Calculated properties

Crystal & Space group & System & Method & Remark & Volume [Å³ per atom] & experimental value \\
\hline
α-zirconium & P63/mmc, No. 194 & under biaxial strain of -3.6% in the (0001) plane & PBEsol & - & 22 & unstrained Zr (P63/mmc): volume 23.28 Å³/atom (diffraction) \\
NaCl-type lanthanum monotelluride & - & - & PBE+D3 & - & 33 & volume 33.22 Å³/atom (diffraction) \\
BeCu2SiC2 & P-6m2 & - & rev-vdW-DF2 & - & 11 & - \\
AsIn2P & R3m, No. 160 & - & SevenNet-0+D3(BJ) (machine-learned potential) & - & 27 & - \\
Ba2BiTaO6 & Amm2 & - & PBEsol & - & 17 & - \\
copper diselenite (CuSe2O5) & C2/c, No. 15 & - & rev-vdW-DF2 & not the ground state & 14 & volume 13.97 Å³/atom (292 K, diffraction) \\
CaCdSi2O6 & C2/c & - & PBEsol & - & 12 & - \\
GeO8TiZr2 & Cm, No. 8 & under biaxial strain of +2% in the (100) plane & r2SCAN & - & 13 & - \\
CHf2N3Nb2 & Pm, No. 6 & under biaxial strain of -0.75% in the (001) plane & r2SCAN & - & 11 & - \\
NbVN2 & P3m1 & -1% uniaxial strain along [1-100] & PET-MAD-S 1.6 (machine-learned potential) & - & 12 & - \\
AgCuS & P4/nmm & +2.4% biaxial strain in the (100) plane & PET-MAD-S 1.6 (machine-learned potential) & - & 16 & unstrained AgCuS (Pmc21): volume 17.58 Å³/atom (13 K, diffraction) \\
tin germanide SnGe2 & P-3m1, No. 164 & - & LAK & - & 29 & - \\
S7SeTi2W2 & Cm, No. 8 & - & GFN1-xTB (tight binding) & - & 17 & - \\
SiO2 & Fddd & - & non-SCC DFTB (tight binding) & - & 13 & SiO2 (P3221): volume 12.55 Å³/atom (diffraction) \\
hafnium zirconium nitride HfZr4N5 & I4/m, No. 87 & -0.5% strain applied along the [001] axis & PBEsol & - & 12 & - \\
Co2PdNi intermetallic & Cmmm, No. 65 & - & PBE & - & 12 & - \\
yttrium scandium aluminum nitride Y2ScAlN4 & Cm, No. 8 & - & PET-OMAD-S+D3(BJ) (machine-learned potential) & - & 12 & - \\
tantalum niobium carbide Ta3NbC4 & C2/m, No. 12 & -0.5% strain applied along the [001] axis & r2SCAN & - & 11 & - \\
niobium phosphide (NbP) & I41md, No. 109 & - & PBE & - & 16 & - \\
cadmium zinc oxide CdZnO2 & P3m1, No. 156 & +1.5% strain applied along the [0001] axis & PET-OMat-S (machine-learned potential) & - & 15 & - \\
S2Se6TaW3 & Pm, No. 6 & -0.75% strain applied along the [001] axis & GFN1-xTB (tight binding) & - & 18 & - \\
WMo & Ama2 & - & PBE & - & 16 & - \\
Ti5Co11 & P4mm & +1.6% biaxial strain in the (100) plane & PET-OMat-S (machine-learned potential) & - & 12 & - \\
potassium tin telluride K2SnTe3 & Cmce, No. 64 & under biaxial strain of -2.25% in the (010) plane & PBE & - & 37 & unstrained K2SnTe3 (Cmce): volume 36.01 Å³/atom (170 K, diffraction) \\
strontium zirconium niobium oxide Sr2ZrNbO6 & I4/m, No. 87 & under biaxial strain of -2.4% in the (100) plane & CHGNet 0.3.0 (machine-learned potential) & - & 14 & - \\
manganese telluride (MnTe) & P63/mmc, No. 194 & under biaxial strain of +0.5% in the (11-20) plane & PBEsol & - & 22 & unstrained MnTe (P63/mmc): volume 24.89 Å³/atom (diffraction) \\
Cd3Se2Te4Zn3 & P3m1, No. 156 & - & PET-MAD-S 1.6 (machine-learned potential) & - & 30 & - \\
Ru4CoNiAl6 intermetallic & Cmmm, No. 65 & under biaxial strain of +1% in the (001) plane & PBEsol & - & 13 & - \\
strontium titanium manganese oxide Sr2TiMnO6 & P4/mmm, No. 123 & under biaxial strain of +0.8% in the (001) plane & PBE & not the ground state & 12 & - \\
indium aluminum antimonide InAlSb2 & P3m1, No. 156 & - & PBEsol & - & 32 & - \\
Li4GaBSb2 & R-3m & at 3 GPa & PET-MAD-S 1.6 (machine-learned potential) & - & 16 & - \\
SnGe3O8 & R-3 & - & rigid-ion Morse (force field) & - & 9 & - \\